Simulation summary

Formula; Symmetry; Case; Theory; Remark; Result; measured
Sc3SbSe2; R-3m; -; r2SCAN; -; "calculated density 5.12 g cm⁻³; energy relative to the most stable decomposition products 46 meV/atom; E_coh 4.84 eV per atom; density of states at the Fermi level 0.35 per eV per atom"; -
(10-2) TlRb3O3 surface; P21/c; -; r2SCAN; -; surface energy 0.4 J/m2; -
CdCN2; I-42d; -; r2SCAN+rVV10; -; E_form 0.0 eV per atom; -
hexagonal elpasolite AlNaCs2F6; -; -; an optimally tuned hybrid with spin-orbit coupling; -; calculated energy band gap 12.3 eV; -
Sc4Ge3; I-43d; (100) surface; r2SCAN; -; adsorption energy of intact CH4 (r²SCAN) -0.41 eV; -
Te2O5; P21; -; r2SCAN; -; "electron polaron level depth (E_CBM − ε_pol) 1.43 eV; electron self-trapping energy 0.19 eV; depth of the small electron polaron state localised on tellurium 1.43 eV"; -
hexagonal Pt3U; -; -; r2SCAN; -; "shear modulus 42 GPa; elastic modulus 119 GPa"; -
zinc-blende Sn0.5Ge0.5; -; -; a learned potential; -; "lowest energy to swap two atoms with a machine-learned force field (MLFF-optimized cells, not reoptimized by DFT) 0.14 eV; energy above the parent crystal of the most favorable other chemical ordering, from a machine-learning interatomic potential in cells optimized by it and not by DFT (smallest cells, or any if clearly below the parent) 3 meV/atom"; -
PtFe; R-3m; -; r2SCAN; -; bulk modulus K 217 GPa; PtFe (L1_0 tetragonal, P4/mmm): bulk modulus = 231 GPa (300 K, high-pressure synchrotron powder XRD)
(102) Zn4RbAs3 surface; P4/mmm; -; the study of adsorption in HSE06+D4 (starting from r2SCAN's structures); at this coverage; HSE06-D4 Ead of H 0.916 eV; -
(110) AgCu7 surface; Pmmm; -; r2SCAN; -; surface energy 1.4 J/m2; -
Zn2AlAsS2; P3m1; neutral S vacancy; r2SCAN; -; net moment change per monovacancy (ΔM_vac) 0.00 μB; -
Nb5Ge4; Pnma; -; r2SCAN; -; E_form -0.5 eV per atom; -
SnAcO; P4/nmm; -; rev-vdW-DF2; -; E_form -2.2 eV per atom; -
C5H7ON3S·3H2O; P-1; -; QSGW with the vertex; -; "vertex-corrected QSGW band gap 6.17 eV; Eg^dir (QSGW + vertex) 6.33 eV"; -
2H beta-GaSe; -; -; r2SCAN+D4; -; E_form -0.7 eV per atom; GaSe (phase not stated): formation enthalpy = -35 kcal/mol (298 K, combustion calorimetry)
(01-11) Ir3Ti2Li surface; P-3m1; -; r2SCAN; -; work function 4.2 eV; -
In3BiS4; Cc; gold in an interstitial position; r2SCAN+rVV10, against HSE06's band edges; -; depth of the defect's deepest level from the nearer band edge 0.19 eV; -
Sn4In7Cd4CrAs16; I-4; -; r2SCAN+rVV10; the magnetic order is undecided; magnetic moment 0.1 μB/atom; -
orthorhombic Mo3In2O12; -; boron in an interstitial position; r2SCAN; -; "single-atom boron binding energy in the host -0.76 eV; volume occupied by a single inserted B atom -11.3 Å^3; change in total magnetic moment of the cell on adding one B atom 1 μB"; -
Ru6Ca4O19; I23; -; r2SCAN; -; bulk modulus K 106 GPa; -
Pt4RbSi4; I4/m; -; r2SCAN; -; cell volume per atom 18 Å3/atom; -
ZrNiAs; Pnma; (210) surface, no spin; r2SCAN; -; work function 3.9 eV; -
SnTiO4; P-421m; -; r2SCAN; -; "calculated density 5.67 g cm⁻³; E_coh 5.79 eV per atom"; -
BiS2; C2/m; -; r2SCAN+rVV10; -; "shear modulus 21 GPa; elastic modulus 52 GPa"; -
TaTe5; Cmcm; -; r2SCAN; -; cell volume per atom 34 Å3/atom; -
ordered CdTe0.875S0.125; F-43m; -; r2SCAN+rVV10; -; "calculated density 5.69 g cm⁻³; energy relative to the most stable decomposition products 18 meV/atom; E_coh 2.48 eV per atom"; -
tetragonal double perovskite GaSr2SbO6; -; -; HSE06; -; calculated energy band gap 3.3 eV; band gap = 3.52 eV (powder, 295 K, diffuse reflectance)
Al2CuRh3; P4/mmm; -; r2SCAN; −0.67 eV and −0.82 eV on other faces; meta-GGA (r2SCAN) adsorption energy for *H -0.55 eV; -
ThPSe; P4/nmm; -; r2SCAN; -; cell volume per atom 23 Å3/atom; -
Ir4Pr3Si4; Immm; -; r2SCAN; -; cell volume per atom 19 Å3/atom; -
(100) A-site-ordered perovskite Fe4Cu3NdO12 surface; -; -; r2SCAN+U; -; H adsorption energy at an anion site -2.22 eV; -